- ordered Sn0.25Si0.75O2 (space group C2, #5): HSE06 calculated band gap 5.27 eV
- cubic inverse perovskite Ca3SiO: r²SCAN calculated band gap 0.19 eV; vs experiment: Ca3SiO (Pnma): band gap 0.87 eV (powder, diffuse reflectance)
- TiZr2TaSe8 (space group C2/m): PBEsol calculated band gap 0.00 eV
- InAlN2 (space group I-42d): mBJ calculated band gap 2.40 eV; vs experiment: Al0.5In0.5N (alloy, wurtzite, P63mc): optical gap 2.56 eV (film, sputtered on sapphire, degenerate n-type 10^20-10^21 cm-3, Burstein-Moss shifted)
- ordered ZnSe0.5Te0.5 (space group R3m, #160), -3% biaxial strain in the (0001) plane, other dimensions held: PBEsol calculated band gap 0.59 eV; vs experiment: unstrained ZnSe0.5Te0.5 (alloy, F-43m): band gap 2.12 eV
- cubic Li3Bi, +2.4% biaxial strain in the (001) plane: r²SCAN calculated band gap 0.63 eV; vs experiment: unstrained Li3Bi (Fm-3m): band gap 0.7 eV (thermal gap)
- Li2FeP2S6 (space group P312, #149), +1.5% biaxial strain in the (0001) plane, other dimensions held: PBEsol calculated band gap 0.00 eV
- MoVS4 (space group P-6m2, #187), -3.6% biaxial strain in the (0001) plane, other dimensions held: optB88-vdW calculated band gap 0.00 eV
- zinc-blende GaP (space group F-43m): RPBE calculated band gap 1.50 eV; vs experiment: band gap 2.25 eV (p-type)
- H (space group Cmmm, #65): r2SCAN+D3(BJ) (remark: doubtful) calculated band gap 8.97 eV; vs experiment: H2 (solid, P63/mmc): band gap 15.0 eV (solid molecular hydrogen)
- WMoS3Te (space group P3m1, #156), -3% biaxial strain in the (0001) plane: HSE06@PBE calculated band gap 1.07 eV
- Bi4O4TeSe (space group Cmmm, #65): HSE06 calculated band gap 0.67 eV
- HfNiSi (space group F-43m, #216), +1.5% biaxial strain in the (001) plane: PBE calculated band gap 0.54 eV
- LiNbO3 (space group C2/m, #12), -0.5% uniaxial strain along [010]: PBE0@PBE calculated band gap 6.34 eV; vs experiment: unstrained LiNbO3 (trigonal, R3c): band gap 4.2 eV (single crystal)
- Al4PAs2Sb (space group Cm), on the lattice of Ga4PAs2Sb: HSE06 calculated band gap 1.57 eV
- GaAlPSb (space group Pmm2, #25): PBE+D3(BJ) calculated band gap 0.27 eV